DFT results

r²SCAN predicts that Ba1 Mg1 O8 Si2 Sr2 (space group P-3m1) has a mean atomic volume of 13 Å³/atom.
PBE+U predicts that Co2 F9 Mg1 Na3 (space group P4/mmm) has a total magnetic moment per atom of 0.0 μB/atom.
GGA-PBE gives Co1 Nb1 Si2 (space group P4/mmm) a mean atomic volume of 13 Å³/atom.
MACE-MPA-0 (machine-learned potential) gives ordered In0.5Ga0.5N (space group P3m1) a mean atomic volume of 14 Å³/atom.
AM05 gives In2 Mg1 Te4 (space group I-4) a mean atomic volume of 35 Å³/atom.
AM05 predicts that GaAl5As6 (space group Cm) (+2% uniaxial strain along [100]) has a calculated E_g (direct) of 1.003 eV.
r²SCAN gives pyrite-type PdSb2 a minimum optical phonon frequency ω_min at the Γ point (imaginary modes negative) of 66.73 cm⁻¹.
LDA predicts that P2 Sn1 Zn1 (space group Aem2) has a density of 4.680 g cm⁻³, a mean NN distance of 2.368 Å, a length of lattice vector a of 7.898 Å, a b-axis lattice constant of 7.916 Å and a unit-cell parameter c of 11.17 Å. When P2 Sn1 Zn1 (chalcopyrite, I-42d) is measured, the density is 4.53 g/cm³ (from lattice constants).
LDA gives GeSi5C5Sn (space group Pm) (+2% biaxial strain in the (001) plane) a D(E) averaged from about 0.4 eV below to about 0.4 eV above E_F of 0.105 states/eV per atom.
GGA-PBEsol gives CoCu (space group P-6m2) (-1% uniaxial strain along [11-20]) a total magnetic moment per atom of 0.8 μB/atom.
HSE06@PBE predicts that Hf1 O5 W1 (space group I4mm) (at 5 GPa) has a calculated E_g (direct) of 3.361 eV.
rigid-ion Morse (force field) predicts that ordered Ba0.5Sr0.5TiO3 (space group Fm-3m) (-1.5% uniaxial strain along [111]) has a strain energy of 2.725 meV/atom and a uniaxial stress (tension positive) of -4.684 GPa.
GGA-PBEsol gives a sheet of Bi2SbAsSe3Te3 a length of lattice vector a of 4.105 Å, a b-axis lattice constant of 7.133 Å, a mean NN distance of 2.816 Å, an out-of-plane distance between the outermost atoms of 7.297 Å, a shortest Bi–neighbor distance in the first coordination shell of 2.829 Å and a d_max from Bi to its first coordination shell of 3.236 Å.
HSE06@PBE gives Cd1 Na2 O4 Si1 (space group C222_1) a calculated band-gap energy of 4.1 eV.
GGA-PBE gives Hf1 S4 Sn1 (space group P3m1) a hole conductivity effective mass (directional harmonic mean) of 0.817 m0.
PBE0 predicts that Al1 B1 N2 (space group Pmm2) has a calculated band-gap energy of 4.7 eV.
GGA-PBEsol predicts that WO3 (space group Pm-3m) has a mean atomic volume of 14 Å³/atom. As measured, WO3 (P21/c) has a volume of 13.24 Å³/atom (diffraction).
GGA-PBEsol gives rock salt CdTe a D(E) averaged from about 0.2 eV below to about 0.2 eV above E_F of 0.438 states/eV per atom, a mean Fermi velocity ⟨v_F⟩ of 5.803 10⁵ m/s, a shear modulus (VRH average) of 21.14 GPa, a modulus of elasticity (Hill average) of 56.38 GPa, a C11 of 102.5 GPa and a C12 of 33.45 GPa. Measurements on CdTe (F-43m) find a shear modulus of 14.2 GPa and a Young's modulus of 36.5 GPa (polycrystal, 298 K, hot-pressed Irtran).
rev-vdW-DF2 gives trigonal GeSb4Te7 (+2.25% shear strain between [11-20] and [0001]) a strain energy of 1.656 meV/atom and a shear stress component of 0.738 GPa.
GGA-PBEsol gives wurtzite ZnS (space group P6_3mc) (-1.2% uniaxial strain along [11-20]) an electron band mass of 0.17 m0. Experiment gives unstrained ZnS (P63mc) an electron mass of 0.28 m_e (experimental value quoted from Madelung's 1992 compilation).
GGA-PBEsol predicts that Al3P2As (space group Imm2) (+1% uniaxial strain along [001]) has a strain energy of 0.516 meV/atom and a uniaxial stress (tension positive) of 0.804 GPa.
PBEsol+D3 gives a nanosheet of Br1 P1 Zn2 (+1.5% uniaxial strain along a shortest lattice vector) a strain energy of 1.304 meV/atom and a uniaxial membrane stress (negative in compression) of 0.818 N/m.
GGA-PBEsol predicts that WC-type MoN (space group P-6m2) (+3% biaxial strain in the (0001) plane) has a length of lattice vector a of 2.931 Å, a unit-cell parameter c of 2.777 Å, a density of 8.836 g cm⁻³, a mean NN distance of 2.189 Å, a shortest N–neighbor distance in the first coordination shell of 2.189 Å and a d_max from N to its first coordination shell of 2.189 Å. Experimentally, unstrained MoN (WC type, P-6m2) has a = 2.86, c = 2.804 Å. Experimentally, unstrained MoN (hexagonal) has a density of 9.2 g/cm³ (298 K).
LDA predicts that Au2 Ca1 Si2 (space group I4/mmm) (at 6 GPa) has a length of lattice vector a of 4.187 Å, a unit-cell parameter c of 9.806 Å, a density of 9.469 g cm⁻³, a mean NN distance of 2.523 Å and an average Au-site bond length (8 nearest neighbors) of 2.720 Å. Experiment gives Au2 Ca1 Si2 (I4/mmm) at ambient pressure a = 4.32, c = 10.02 Å (diffraction).